Task: estimate the DFT-PBE result for NaCl-type calcium monoselenide.
Answer: theoretical smallest valence-to-conduction band gap at the same k-point 2.992 eV
Experiment gives it a smallest direct gap of 4.9 eV (NaCl structure, 2 K, at X).

Task: estimate the HSE06@PBE result for ZrO2 (zirconium(IV) oxide) (P4_2/nmc) (+1% strain along [001], no Poisson relaxation).
Answer: theoretical smallest valence-to-conduction band gap at the same k-point 6.208 eV
Measurements on ZrO2 (tetragonal, P42/nmc) find a smallest direct gap of 5.87 eV (film, nanostructure, 5 nm layers in Al2O3 nanolaminate, Al2O3 absorption subtracted, optical transmission and reflection).

Q: What does HSEsol give for Ba3Zr2S7 (I4/mmm) (biaxial ε∥ = -0.8%, (001) plane)?
A: The theoretical smallest valence-to-conduction band gap at the same k-point is 1.502 eV.
As measured, unstrained Ba3Zr2S7 (P42/mnm) has a band gap of 1.28 eV (single crystal, 295 K, photoluminescence peak).

Task: estimate the DFT-PBEsol result for polar orthorhombic hafnium(IV) oxide (Pca2_1) ([100]–[010] shear strain: +3%).
Answer: theoretical smallest valence-to-conduction band gap at the same k-point 4.654 eV
Experimentally, unstrained HfO2 (phase not stated) has a smallest direct gap of 5.9 eV.

Q: What does vdW-DF-C09 give for YAl7N8 (P4/mmm)?
A: The theoretical smallest valence-to-conduction band gap at the same k-point is 0.298 eV.

Task: estimate the HSE06@PBE result for Cd3Se2Te (Cmc21) (-1.2% uniaxial strain along [100]).
Answer: theoretical smallest valence-to-conduction band gap at the same k-point 1.426 eV

Task: estimate the HSE06@PBE result for In2AlGaO6 (R3).
Answer: theoretical smallest valence-to-conduction band gap at the same k-point 3.780 eV

Task: estimate the HSE06@PBE result for ordered Zr0.75Hf0.25O2 (P4/mmm).
Answer: theoretical smallest valence-to-conduction band gap at the same k-point 5.417 eV

Task: estimate the DFT (LDA) result for NaI (Fm-3m) (at 4 GPa).
Answer: theoretical smallest valence-to-conduction band gap at the same k-point 4.116 eV
When NaI (Fm-3m) at ambient pressure is measured, the band gap is 5.9 eV.

Task: estimate the DFT (LDA) result for ordered Mg0.25Zn0.75O (Pm) ([001]–[100] shear strain: +2.25%).
Answer: theoretical smallest valence-to-conduction band gap at the same k-point 1.267 eV
When Mg0.25Zn0.75O (alloy, P63mc) is measured, the band gap is 3.83 eV (film, optical absorption).

Task: estimate the DFT-PBEsol result for ordered Hf0.5Ti0.5O2 (Pmmm) ([001]–[100] shear strain: +2.25%).
Answer: theoretical smallest valence-to-conduction band gap at the same k-point 1.908 eV

Task: estimate the DFT-PBE result for Cs2SeBr6 (Fm-3m) (-0.5% biaxial strain in the (001) plane).
Answer: theoretical smallest valence-to-conduction band gap at the same k-point 1.781 eV

Q: What does PBE+D3(BJ) give for TeI2 (tellurium(II) iodide) (P4_2/mnm) (under an applied pressure of 2 GPa) (remark: doubtful: the gap is so narrow that the bands may be crossed or inverted)?
A: The theoretical smallest valence-to-conduction band gap at the same k-point is 0.632 eV.

Q: What does PBE+D3(BJ) give for a nanosheet of ordered AlTe0.25S0.25Se0.5?
A: The theoretical smallest valence-to-conduction band gap at the same k-point is 1.567 eV.

Q: What does GLLB-SC give for GeSi2N4 (Pm) (biaxial ε∥ = -1.5%, (010) plane)?
A: The theoretical smallest valence-to-conduction band gap at the same k-point is 5.832 eV.

Q: What does DFT-HSE06 give for Li2SnMoO6 (R-3)?
A: The theoretical smallest valence-to-conduction band gap at the same k-point is 4.076 eV.

Task: estimate the GW (G₀W₀@PBEsol) result for zinc-blende ZnS (F-43m) (+2% uniaxial strain along [111]).
Answer: theoretical smallest valence-to-conduction band gap at the same k-point 3.212 eV
When unstrained ZnS (F-43m) is measured, the band gap is 3.7 eV (295 K, optical transmission).

Q: What does PBE0 give for double perovskite LiSr2ReO6 (Fm-3m) (+1% [111] uniaxial strain)?
A: The theoretical smallest valence-to-conduction band gap at the same k-point is 3.906 eV.

Q: What does DFT-PBEsol give for MgZr2O5 (Cmcm) (-0.75% biaxial strain in the (001) plane)?
A: The theoretical smallest valence-to-conduction band gap at the same k-point is 4.443 eV.

Task: estimate the HSE06@PBE result for ordered W0.5Mo0.5SeTe (P-6m2).
Answer: theoretical smallest valence-to-conduction band gap at the same k-point 0.980 eV

Task: estimate the DFT-r2SCAN result for α-aluminum trihydride (biaxial ε∥ = -0.75%, (10-10) plane).
Answer: theoretical smallest valence-to-conduction band gap at the same k-point 3.286 eV
Experimentally, unstrained AlH3 (R-3c) has an optical gap of 3.72 eV (powder, UV-vis diffuse reflectance absorption edge).

Task: estimate the DFT-PBEsol result for ordered Ge0.875Si0.125 (C2/m) (biaxial ε∥ = +1%, (001) plane) (remark: doubtful: the gap is so narrow that the bands may be crossed or inverted).
Answer: theoretical smallest valence-to-conduction band gap at the same k-point 0.110 eV

Q: What does HSE06@PBE give for LaY5O9 (Cm) (biaxial ε∥ = +0.8%, (001) plane)?
A: The theoretical smallest valence-to-conduction band gap at the same k-point is 5.742 eV.

Q: What does DFT-r2SCAN give for Zr2HfO6 (P-3m1) (under an applied pressure of 7.5 GPa)?
A: The theoretical smallest valence-to-conduction band gap at the same k-point is 4.275 eV.

Task: estimate the HSE03 result for ScGa3Al2N6 (P3m1).
Answer: theoretical smallest valence-to-conduction band gap at the same k-point 3.485 eV

Task: estimate the DFT (LDA) result for HfSiO4 (hafnium(IV) silicate) (P-4m2).
Answer: theoretical smallest valence-to-conduction band gap at the same k-point 2.301 eV

Task: estimate the PBE0 result for CdAs2 (cadmium diarsenide) (I4_122) (+3% (001) biaxial strain, out-of-plane dimension fixed).
Answer: theoretical smallest valence-to-conduction band gap at the same k-point 2.219 eV

Task: estimate the DFT-PBEsol result for Ge2N2O (Cmc2_1).
Answer: theoretical smallest valence-to-conduction band gap at the same k-point 2.929 eV

Q: What does DFT-HSE06 give for ordered GaP0.5Sb0.5 (P-4m2) (in the unit cell of Ga2AsSb)?
A: The theoretical smallest valence-to-conduction band gap at the same k-point is 0.648 eV.

Task: estimate the r2SCAN+D3(BJ) result for beta-lutetium orthoborate.
Answer: theoretical smallest valence-to-conduction band gap at the same k-point 6.084 eV

Task: estimate the DFT-PBEsol result for La2ZnTiO6 (lanthanum zinc titanate) (R-3) (biaxial ε∥ = -1%, (0001) plane).
Answer: theoretical smallest valence-to-conduction band gap at the same k-point 3.034 eV
As measured, unstrained La2ZnTiO6 (P21/c) has a band gap of 3.9 eV (powder, diffuse reflectance).

Q: What does AM05 give for YAlO3 (yttrium monoaluminate) (R-3) (under an applied pressure of 4 GPa)?
A: The theoretical smallest valence-to-conduction band gap at the same k-point is 4.831 eV.